According to PBEsol, TaLuO4 (Pmn2_1) has a min. optical phonon freq. at Γ (imag. as negative) of 17.85 1/cm.

At the r²SCAN level, TiSiO4 (C2/m) (ε_[010] = +3%, uniaxial) shows a calculated smallest direct gap of 3.156 eV.

According to PBE+D3(BJ), GaInS2 (P-6m2) (+3% uniaxial deformation along [0001], cell otherwise fixed) (remark: without LO-TO splitting) has a highest Γ-point phonon frequency of 332 1/cm.

At the MACE-MPA-0 (machine-learned potential) level, Sc2LuLaO6 (I-42m) shows an average volume per atom of 12.8 Å³ per atom.

According to PBEsol, BaIn2Al2 (Imm2) (+3.6% biaxial strain in the (001) plane) has a length of lattice vector a of 4.894 Å, a lattice parameter b of 4.907 Å, a unit cell dimension c of 11.17 Å, a crystal density of 5.211 g/cm³, an average distance from each atom to its closest neighbor of 2.932 Å and a minimum distance from Al to its nearest neighbors of 2.706 Å.

At the SevenNet-0 (machine-learned potential) level, Ag3IrN (Pm-3m) (remark: without LO-TO splitting) shows a highest Γ-point phonon frequency of 423 1/cm.

In experiments on SnSSe (alloy, P-3m1), the band gap is 1.59 eV (nanostructure, diffuse reflectance). According to LDA, SnSSe (P-3m1) (in the WSSe lattice) has a calculated band gap of 0.00 eV.

According to HSEsol, a two-dimensional structure of HfWTe4 (+1% in-plane biaxial strain) has a workfunction of 5.52 eV.

At the PBEsol level, PbGe (F-43m) (ε_[111] = -0.8%, uniaxial) shows a length of lattice vector a of 6.299 Å, a crystal density of 7.436 g/cm³, an average distance from each atom to its closest neighbor of 2.722 Å, a minimum distance from Ge to its nearest neighbors of 2.722 Å, a longest center-to-vertex distance in the Ge coordination polyhedron of 2.730 Å and a mean lateral strain ε_lat of 0.174 %.

At the MACE-MPA-0 (machine-learned potential) level, Mn3CdTe4 (P-3m1) shows an average volume per atom of 25.8 Å³ per atom.

According to PBEsol, 2H delafossite GaCuO2 (biaxially strained by +3% in the (0001) plane) has a CBM effective mass of 0.45 m₀.

According to PBEsol, Ta2LuScO8 (P2) (ε_[001] = -1.5%, uniaxial) has a mh* (harmonic average over directions) of 2.232 m₀.

At the revPBE level, MoWO6 (Pm) (biaxially strained by +1.5% in the (001) plane) (remark: doubtful) shows a mh* (harmonic average over directions) of 1.816 m₀.

According to PW91, Sr2NH (R-3m) (on the lattice of Sr2NF) has a calculated smallest direct gap of 1.798 eV.

At the r²SCAN level, Hf2LaKO6 (P4/mmm) shows a calculated smallest direct gap of 4.187 eV.

According to r²SCAN, HfGeSi (C2/c) (remark: doubtful: it includes the strain energy of another functional's geometry) has an enthalpy of formation of -0.44 eV/atom.

At the PBE+D3 level, α-BiLi shows an average volume per atom of 23.0 Å³ per atom.

At the RPBE level, Ti3Hf2N5 (R-3m) (biaxially strained by +1% in the (0001) plane) shows an electronic density of states near the Fermi level (within about 0.2 eV) of 0.394 states/eV per atom.

At the PBE level, TiIrPd2Si4 (Pm) (-1% biaxial strain in the (001) plane) shows an electronic density of states near the Fermi level (within about 0.2 eV) of 0.282 states/eV per atom.

At the r2SCAN+rVV10 level, SnSeO4 (Pnma) shows a calculated smallest direct gap of 3.531 eV.

According to PBEsol, Pd2Au (Cmcm) (at 8 GPa) has a length of lattice vector a of 3.885 Å, a lattice parameter b of 11.71 Å, a unit cell dimension c of 3.893 Å, a crystal density of 15.37 g/cm³, an average distance from each atom to its closest neighbor of 2.741 Å and a minimum distance from Au to its nearest neighbors of 2.738 Å.

At the PBEsol level, RbAu3NI (P3m1) (remark: doubtful) shows an electronic density of states near the Fermi level (within about 0.2 eV) of 0.044 states/eV per atom.

In experiments on CaSi2 (P-3m1), the volume is 22.25 Å³/atom (diffraction). According to LAK, CaSi2 (Fm-3m) has an average volume per atom of 24.6 Å³ per atom.

At the PW91 level, WTa3C4 (P-1) (C2/m chemical order, 42% hetero-pairs) shows an electronic density of states near the Fermi level (within about 0.4 eV) of 0.324 states/eV per atom.